Au₃SbS₃ in R3c by r²SCAN → modulus of elasticity in shear 14 GPa, Young's modulus (Y) 37 GPa
Ca10CoCr9O38(O2) in P1 by r2SCAN+U → modulus of elasticity in shear 28 GPa, Young's modulus (Y) 74 GPa
ScHf3N4Te2 in P-3m1 by PBEsol → modulus of elasticity in shear 62 GPa, Young's modulus (Y) 160 GPa
Ca3ScAlSiS8 in Pc by r²SCAN → modulus of elasticity in shear 23 GPa, Young's modulus (Y) 60 GPa
TiTa₆CrP₈ in Cmm2 by PBEsol → modulus of elasticity in shear 122 GPa, Young's modulus (Y) 306 GPa
Hf₉C₄N₆ in Cmcm by r²SCAN → modulus of elasticity in shear 140 GPa, Young's modulus (Y) 351 GPa
L12 ScAl3 in Pm-3m by r²SCAN → modulus of elasticity in shear 80 GPa, Young's modulus (Y) 188 GPa; vs experimental value: shear modulus = 68 GPa, Young's modulus = 166 GPa (L1_2, 298 K)
Ce(CO3)(OH)2 in P21 by r2SCAN+rVV10 → modulus of elasticity in shear 37 GPa, Young's modulus (Y) 95 GPa